DFT results

formula	space group	case	theory	remark	result	lab value
monoclinic Bi$_{5}$SbSe$_{3}$Te$_{6}$	Cm	-	rVV10	doubtful: the gap is so narrow that the bands may be crossed or inverted	calculated E$_{g}$^dir 0.093 eV	-
monoclinic TiZr$_{2}$HfS$_{8}$	P2	nanosheet, 2-layer stack	HSE06+D3	-	calculated energy gap 1.6 eV	-
ZnO2	Pa-3	-	DFT-HSE06	-	calculated energy gap 4.5 eV	ZnO2 (Pa-3): band gap = 4.6 eV (nanostructure, optical absorption)
trigonal Co$_{2}$TiP$_{2}$	P-3m1	-	DFT-r2SCAN	-	near-Fermi-level density of states (DOS, window half-width ≈ 0.2 eV) 0.668 states/eV per atom	-
trigonal SnGeSSe$_{3}$	P3m1	-	MS-PBEl	-	calculated gap between the highest occupied and lowest unoccupied levels 0.136 eV	-
Hf2ZrS4Se2	Cm	-	rVV10	without LO-TO splitting	highest-frequency Γ mode without LO–TO splitting 307 cm-1	-
monoclinic Zn$_{6}$CdMgO$_{8}$	Pm	neutral vacant O site (Va$_{\mathrm{O}}$) (site 1 of 8), cell size N$_{atoms}$ = 32	DFT-r2SCAN	-	average nearest-neighbor outward relaxation at the defect site -0.169 angstrom; displacement d$_{max}$ of the most displaced host atom 0.458 angstrom	-
Yb4H4BrCl3	I4mm	-	DFT-PBEsol	doubtful: it relaxed to a cell whose proportions differ from the given one's by over 8%	polycrystalline shear wave velocity 1.841 km/s; Θ$_{D}$ (elastic) 240.6 K	-
rhombohedral In$_{2}$IrBa	R3m	-	DFT-HSE06	-	near-Fermi-level density of states (DOS, window half-width ≈ 0.2 eV) 0.476 states/eV per atom; mean magnitude of the group velocity on the Fermi surface 4.940 10⁵ m/s	-
NiAuIn4	P4/mmm	(101) surface, 11.0 Å film	r²SCAN+rVV10	-	work function Φ 4.2 eV	-
RbKN6	I422	-	DFT-PBEsol	-	bulk modulus K 21 GPa	-
monoclinic Zn$_{6}$CuRuCa$_{2}$	C2/m	-	MS-B86bl	-	near-Fermi-level density of states (DOS, window half-width ≈ 0.4 eV) 0.416 states/eV per atom	-